Computed values

hexagonal Rb3Sb
functional: GGA-PBE
remark: doubtful: the gap is so narrow that the bands may be crossed or inverted
calculated electronic band gap: 0.14 eV
lab value: Rb3Sb (β, cubic): band gap 1.0 eV

ZrS2, sheet, biaxial strain ε_∥ = -0.75%
functional: DFT-LDA
calculated electronic band gap: 0.85 eV

LaYAl2O6 [P4/mmm, tetragonal]
functional: r²SCAN
calculated electronic band gap: 3.69 eV

Na4CuPdF8 [P-1], +1.6% biaxial strain in the (100) plane, other dimensions held
functional: HSE
calculated electronic band gap: 3.44 eV

ordered Y3Sc0.5Ga0.5N4 [C2/m, monoclinic], under uniaxial strain of +1.5% in the [010] direction
functional: GGA-PBE
calculated electronic band gap: 0.32 eV

SrHfO3 [P4mm, tetragonal]
functional: GGA-PBEsol
calculated electronic band gap: 3.80 eV
lab value: SrHfO3 (cubic perovskite, Pm-3m): band gap 6.1 eV

HfTaO4 [Cmmm, orthorhombic]
functional: revPBE
calculated electronic band gap: 0.00 eV

cubic perovskite PbSnO3
functional: revTPSS
calculated electronic band gap: 1.46 eV
lab value: PbSnO3 (Fd-3m): band gap 2.8 eV (powder, UV-vis diffuse reflectance)